DFT results

Compound  Symmetry  Theory  Volume per atom [A^3/atom]  observed
C4H6LiN3O6  P-1  r2SCAN+rVV10  8.8  volume 9.40 Å³/atom (293 K, diffraction)
orthorhombic B2 N4 Sr3  Immm, orthorhombic  r2SCAN  16.0  -
orthorhombic Mg5 Y2  Ibam, orthorhombic  r2SCAN  26.2  -
monoclinic Br1 Cl1 Mn1  C2/m, monoclinic  r2SCAN+U+rVV10  24.9  -
rhombohedral Ag1 Se1 Te1  R3m, rhombohedral  r2SCAN+rVV10  27.3  -
tetragonal Ca1 Ni2 Sc2  P4/mbm, tetragonal  r2SCAN  19.3  -
B2 nickel monosilicide  -  r2SCAN  11.0  NiSi (Pnma): volume 12.10 Å³/atom (diffraction)
Zn2V3O8  R-3m  r2SCAN+U  10.8  -
hexagonal Cr3 K1 S3  P6_3/m, hexagonal  r2SCAN  20.8  -
monoclinic Na3 O6 Rh1 Sc2  C2/m, monoclinic  r2SCAN  11.2  -
orthorhombic Cl5 Rb1 V1  Imm2, orthorhombic  r2SCAN+U+rVV10  33.5  -
orthorhombic Ag2 Au2 Ca7  Imm2, orthorhombic  r2SCAN  29.6  -
Sr11InP9  Iba2  r2SCAN+rVV10  27.1  -
TiPt6Zn5  C2/m  r2SCAN  14.4  -
cubic Bi12 Pt4 Sr1  Im-3, cubic  r2SCAN+rVV10  28.8  -
Na2Ca3PuO6  C2/m  r2SCAN+U  13.7  -